{"formula": "MgLaAuGa", "sg": "F-43m", "xc": "SCAN", "computed band gap [eV]": 0.00}
{"formula": "Ga2SeTe2", "sg": "Cc", "xc": "GW (G₀W₀@r2SCAN)", "computed band gap [eV]": 2.24, "expt.": "Ga2SeTe2 (defect zincblende with ordered vacancy planes, F-43m): band gap = 1.22 eV (optical transmission and reflectance)"}
{"formula": "Lu2O3", "sg": "Pbcn", "xc": "r2SCAN", "computed band gap [eV]": 4.69, "expt.": "Lu2O3 (Ia-3): band gap = 5.5 eV"}
{"formula": "Ge5SiN8", "sg": "F-43m", "case": "+1.5% biaxial strain in the (111) plane", "xc": "HSE06", "computed band gap [eV]": 3.05}
{"formula": "CdY3N", "sg": "Pmmm", "xc": "HSE06", "computed band gap [eV]": 0.00}
{"formula": "RuRh2Pd", "sg": "P4/mmm", "xc": "HSE12s", "computed band gap [eV]": 0.00}
{"formula": "alpha-N", "sg": "Pa-3", "case": "P = 2 GPa", "xc": "DD-RSH-CAM", "computed band gap [eV]": 14.14, "expt.": "N2 (Pa-3): optical gap = 8.5 eV (film, 6 K, VUV absorption)"}
{"formula": "w-BN", "sg": "P63mc", "case": "-1.5% uniaxial strain along [11-20]", "xc": "HSE06", "computed band gap [eV]": 6.53, "expt.": "unstrained BN (hexagonal, P63/mmc): band gap = 6.4 eV (approximate)"}
{"formula": "beta-BeO", "xc": "HSEsol", "computed band gap [eV]": 8.94, "expt.": "BeO (wurtzite, P63mc): band gap = 10.5 eV (approximate value)"}
{"formula": "AuCuF6", "sg": "R-3", "case": "under +4.5% shear between [0001] and [11-20]", "xc": "r2SCAN", "remark": "doubtful: the gap is so narrow that the bands may be crossed or inverted", "computed band gap [eV]": 0.05}
{"formula": "O6Pb2SbY", "sg": "C2/m", "xc": "HSE06", "computed band gap [eV]": 3.38}
{"formula": "As2Ga3In3Sb4", "sg": "Pmm2", "xc": "r2SCAN", "computed band gap [eV]": 0.00}
{"formula": "LuO4Ta", "sg": "I41/a", "case": "lattice parameters set to LuVO4 values", "xc": "RS-DDH+SOC", "computed band gap [eV]": 6.67}
{"formula": "V2W3Zr2", "sg": "R-3m", "xc": "HSE06", "computed band gap [eV]": 0.00}
{"formula": "Na2SnTeO6", "sg": "R3", "case": "+2% uniaxial strain along [0001]", "xc": "HSE06", "computed band gap [eV]": 4.44}
{"formula": "V2TiMoS8", "sg": "Pmm2", "xc": "HSE06+D3(BJ)", "computed band gap [eV]": 0.00}